GeSb$_{2}$STe$_{3}$, atomically thin sheet, -3% uniaxial strain in its plane, at right angles to a shortest lattice vector by GLLB-SC -> calculated E$_{g}$ 0.6 eV
orthorhombic Hf$_{3}$TiO$_{8}$ (#38) by PBE -> calculated E$_{g}$ 2.8 eV
Ruddlesden-Popper Sr$_{2}$ZrO$_{4}$ by HSE06@PBE -> calculated E$_{g}$ 5.1 eV
orthorhombic Pb$_{2}$ZrTiO$_{6}$ (#38), +2% uniaxial strain along [010], other dimensions held by PBE -> calculated E$_{g}$ 2.3 eV
monoclinic Cs$_{2}$Pb$_{2}$Cl$_{3}$Br$_{3}$ (#8), -1.6% biaxial strain in the (100) plane by HSE06@PBE -> calculated E$_{g}$ 1.9 eV [expt.: unstrained CsPbBr1.5Cl1.5 (alloy, Pnma): band gap 2.72 eV]
BeGa2O4 (P21/m) by HSE06@PBE -> calculated E$_{g}$ 4.4 eV
monoclinic SnSiO$_{4}$ (#4) by HSE06@PBE -> calculated E$_{g}$ 4.2 eV
monoclinic AlScO$_{3}$ (#12) by RPBE -> calculated E$_{g}$ 4.1 eV
monoclinic GeSi$_{2}$N$_{4}$ (#6), +1.6% uniaxial strain along [100] by HSE06@PBE -> calculated E$_{g}$ 5.2 eV
trigonal InGaN$_{2}$ (#156), P3m1 order with 38% unlike pairs by HSE06@PBE -> calculated E$_{g}$ 1.3 eV [expt.: In0.5Ga0.5N (alloy, wurtzite, P63mc): band gap 1.75 eV (film, 295 K, optical absorption)]
rhombohedral In$_{2}$Ga$_{2}$P$_{3}$As (#160) by HSE06 -> calculated E$_{g}$ 1.0 eV
Cd₃SSeTe (#156) by HSE06 -> calculated E$_{g}$ 0.7 eV
PbCdSn2S4 (C2/m) by LDA -> calculated E$_{g}$ 0.2 eV
tetragonal Mn$_{3}$SnN (#115) by PBE+U -> calculated E$_{g}$ 0.0 eV
ScSbSe2Te, sheet, +1% biaxial strain in its plane by HSEsol -> calculated E$_{g}$ 1.5 eV
AlCl₃ (C2/m, #12), under uniaxial strain of +0.5% in the [010] direction by PBE+D3(BJ) -> calculated E$_{g}$ 5.1 eV